BaCa8As6 in R-3, no. 148
functional: DFT (PBEsol)
elastic-constant Debye temperature TD: 254.6 K

ZnGaSbTe in R3m, no. 160
functional: GW (G0W0@HSE06)
calculated lowest direct band-gap energy E_dir: 1.623 eV

hcp elemental ruthenium in P63/mmc, no. 194, uniaxial [11-20] strain of -1.5%
functional: PET-OMAD-S (machine-learned potential)
V/N: 13.2 Å3/atom
measured: unstrained Ru (P63/mmc): volume = 13.57 Å³/atom (diffraction)

ordered In0.5Al0.5P in Pmm2, no. 25
functional: r2SCAN meta-GGA
lowest ω_opt(Γ) (< 0 if imaginary): 55.55 cm⁻¹
isotropic average of the lattice thermal conductivity tensor at 300 K: 27.77 W m-1 K-1
isotopically pure lattice thermal conductivity κ_pure at 300 K, averaged over x, y and z: 27.84 W m-1 K-1

Hf4SnPN2 in P-6m2, no. 187
functional: DFT (PBEsol)
remark: without LO-TO splitting
highest-frequency Γ mode without LO–TO splitting: 516 cm⁻¹

Cd3S2Se in Pmn21, no. 31
functional: B1WC
calculated lowest direct band-gap energy E_dir: 1.644 eV

Ta2Nb4C3N3 in P3m1
functional: HSE06 hybrid DFT
V/N: 10.7 Å3/atom

LiHg2BSe4 in I-4, no. 82, biaxial ε∥ = -3%, (001) plane
functional: HSE06 hybrid DFT
calculated lowest direct band-gap energy E_dir: 1.786 eV
strain-induced change in total energy: 10.30 meV/atom
average in-plane normal stress (+ tensile, − compressive): -2.495 GPa

InGaAl2Sb4 in C2/m, no. 12
functional: DFT (PBEsol)
mass per unit volume: 6.220 g cm⁻³
average nearest-neighbour interatomic distance: 2.861 Å
lattice constant a: 13.90 Å
lattice parameter b: 4.053 Å
c-axis length: 6.965 Å
conventional unit-cell parameter β: 99.27 °

rhombohedral moly disulfide
functional: DFT-LDA
lowest ω_opt(Γ) (< 0 if imaginary): 291.5 cm⁻¹

ScRhAu2 in P4/mmm, no. 123, uniaxial [110] strain of +3%
functional: HSE06 hybrid DFT
V/N: 16.6 Å3/atom

TiSi3C4 in P3m1, no. 156
functional: DFT (PBEsol)
V/N: 10.9 Å3/atom

CaSnO3 in R-3
functional: r²SCAN+D3(BJ)-ATM
V/N: 13.3 Å3/atom
measured: volume = 13.29 Å³/atom (diffraction)

NiIn2 in Fm-3m, no. 225
functional: SevenNet-0 (machine-learned potential)
longitudinal wave velocity of the polycrystalline aggregate: 3.538 km/s
polycrystalline shear wave velocity: 1.554 km/s
elastic-constant Debye temperature TD: 192.6 K

LaPdGaAl2 in Imm2, no. 44
functional: MACE-MPA-0 (machine-learned potential)
lowest ω_opt(Γ) (< 0 if imaginary): 75.03 cm⁻¹

PtZn2Ge in P63/mmc
functional: PET-OMat-S (machine-learned potential)
enthalpy of formation: -0.26 eV atom⁻¹